Computed values

Formula & Space group & Case & Theory & Result & experiment \\
\hline
Ti$_2$MnIr$_2$PdAl$_2$ & P$\bar{4}$m2, #115 & (001) biaxial strain, ε$_∥$ = +2.4%, ε$_⊥$ = 0 & MACE-MPA-0 (machine-learned potential) & strain energy E$_s$ 18.27 meV per atom; mean in-plane normal stress in the tension-positive convention 7.890 GPa & - \\
Ni$_3$Au$_3$Ga$_2$ & Pmmm, #47 & - & LDA & calculated energy band gap 0.00 eV & - \\
MnO & R$\bar{3}$m, #166 & - & PBEsol+U & max. atomic spin moment m$_s$ 4.427 μ_B & ordered moment = 4.61 μB (for Mn, 2 K, neutron powder diffraction) \\
KInBiH & P3m1, #156 & - & LDA & calculated lowest direct band-gap energy E$_{dir}$ 0.253 eV & - \\
Cs$_2$UO$_2$Cl$_4$ & C2/m, #12 & +1.5% (010) biaxial strain & GGA-PBEsol & V/N 29.2 A^3/atom & unstrained Cs2UO2Cl4 (C2/m): volume = 28.39 Å³/atom (20 K, diffraction) \\
Co$_2$AgCu & I$\bar{4}$m2, #119 & - & GGA-PBEsol & average DOS within approximately ±0.4 eV of the Fermi level 0.828 states/eV per atom; spin polarization near E$_F$ -54.27 %; max. atomic spin moment m$_s$ 1.595 μ_B; total energy with respect to the P4mm-ordered phase 11.72 meV per atom & - \\
BaAlCuS$_3$ & Cmcm, #63 & - & GGA-PBEsol & lowest photon energy hν with α ≥ 10 μm⁻¹ 2.367 eV; optical reflectance for 589 nm light 28.33 %; refractive index n (λ = 589 nm) 3.262; extinction coefficient at 589 nm 0.199; refractive index n (λ = 193 nm) 2.455; extinction coefficient at 193 nm 2.108 & - \\
Mg3SnSeTe3 & R3m & - & r²SCAN & heat of formation -0.86 eV per atom & - \\